DFT results

PBE predicts that GeLuO7ScSi (space group P1, triclinic) has a computed band gap of 4.64 eV.

BLYP predicts that the (100) surface of TiSi (space group Cmmm) (7.3 Å film) has a computed band gap of 0.00 eV. Experimentally, bulk TiSi (Pnma) has a band gap of 0 eV (metallic, no gap).

HSE06@PBE gives a two-dimensional structure of MoSSe (space group Pnma, orthorhombic) (3-layer stack) a computed smallest direct gap of 1.900 eV.

r2SCAN predicts that ordered Hg0.5Zn0.5Se (space group R3m, rhombohedral) has a lattice constant a of 4.175 Å and a lattice constant c of 20.69 Å.

r2SCAN predicts that N5Ti4V (001) (space group Immm, orthorhombic) (film thickness 7.4 Å) has a work function of 2.96 eV.

MS2 predicts that AsGa has a computed band gap of 0.83 eV. Measurements on it find a band gap of 1.42 eV (296 K, photoluminescence peak).

PBEsol gives CoO4Zn3 (space group Pm, monoclinic) a largest spin moment on one atom of 2.216 μB.

PBEsol gives vanadium substituting for tin in kesterite Cu2Se4SnZn (space group I-4, tetragonal) (1 of 4 replaced) a net spin moment of the cell of 0.955 μB and a largest spin moment on one atom of 1.262 μB.